MnOsCoNi₅ (#25) / revPBE / magnetization M 0.83 μB/atom
hafnium nitride (#194), -2% biaxial strain in the (0001) plane / PET-MAD-S 1.6 (machine-learned potential) / lowest optical phonon frequency at Γ (imaginary shown as negative) 140.6 cm-1
Ni₂PAs (#38), Amm2 order with 61% unlike pairs / DFT-PBE / volume per atom 13.7 Å³ per atom
CrMnB₈ (#10) / DFT-PBEsol / formation energy from the elements -0.34 eV atom⁻¹
Hg₄S₃Te (#156) / DFT-PBEsol / lowest optical phonon frequency at Γ (imaginary shown as negative) 14.52 cm-1
Hf₂N₂S (#194) / revPBE / lowest optical phonon frequency at Γ (imaginary shown as negative) 44.86 cm-1
TlBiMo2O6 (Pmm2), +3% biaxial strain in the (100) plane / r²SCAN+rVV10 / lattice parameter a 4.038 Å / lattice constant b 8.292 Å / c-axis lattice parameter 4.026 Å / density ρ 8.640 g cm⁻³ / mean NN distance 2.120 Å / min. O–1NN distance 1.946 Å
9R lithium (#166) / DFT-PBEsol / electronic DOS in a window of about ±0.2 eV centered on the Fermi energy 0.496 states/eV per atom / Fermi velocity averaged over the Fermi surface 7.673 10⁵ m/s
Ag2PbSnSe4 (I-4) / PET-OMat-S (machine-learned potential) (remark: without LO-TO splitting) / highest Γ-point phonon frequency 200 cm-1
cubic perovskite CsCaCl3 (Pm-3m), +3% biaxial strain in the (110) plane / r²SCAN+rVV10 (remark: without LO-TO splitting) / highest Γ-point phonon frequency 276 cm-1
PbTi₂SnO₆ (#123) / DFT-PBEsol / formation energy from the elements -2.34 eV atom⁻¹
Fe₃Co₂NbO₈ (#5) / PBE+U / volume per atom 11.7 Å³ per atom
M'-lutetium tantalate / DFT-PBEsol / calculated band gap 3.98 eV
ScGaO₃ (#155), -1.2% biaxial strain in the (0001) plane / SevenNet-l3i5 (machine-learned potential) / volume per atom 10.9 Å³ per atom
ZrTi₃Si₃Ge (#6), +2.4% biaxial strain in the (001) plane / DFT-PBEsol / volume per atom 15.9 Å³ per atom
Na₅Cl₄Br (#166) / DFT-PBEsol / lattice parameter a 4.002 Å / c-axis lattice parameter 49.02 Å / density ρ 2.467 g cm⁻³ / mean NN distance 2.820 Å / min. Na–1NN distance 2.809 Å / maximum first-shell bond length around sodium 2.914 Å
fcc rhodium / DFT-r2SCAN / volume per atom 13.9 Å³ per atom; vs measured: volume = 13.75 Å³/atom (diffraction)
In₃Sr (#194) / PBE+D3 / formation energy from the elements -0.38 eV atom⁻¹
HfSi₂O₆ (#5), +1.6% biaxial strain in the (001) plane / DFT-PBE / direction-averaged hole mass mh (harmonic mean) 2.677 m_e / energy difference ΔE with respect to the unstrained lattice 1.416 meV per atom / mean in-plane stress σ∥ (positive = tensile) 1.125 GPa
In₄Al₂P₅As (#6) / SCAN / calculated Eg (direct) 1.166 eV
GeSi4C5 (P3m1), on the lattice of SnSi4C5 / HSE06@PBE / calculated Eg (direct) 3.856 eV
rhombohedral potassium niobate, +2% uniaxial strain along [0001] / DFT-PBE / energy difference ΔE with respect to the unstrained lattice 2.630 meV per atom / applied uniaxial stress (σ > 0 for tension) 3.342 GPa
MoS2, sheet, on the lattice of MoSe2 / DFT-PBEsol / mean NN distance 2.421 Å / distance between the outermost atomic planes 3.036 Å / ⟨d⟩ from the S site to its 3 NNs 2.421 Å
thallium gallium disulfide (#187) / PET-OMAD-S+D3(BJ) (machine-learned potential) / formation energy from the elements -0.42 eV atom⁻¹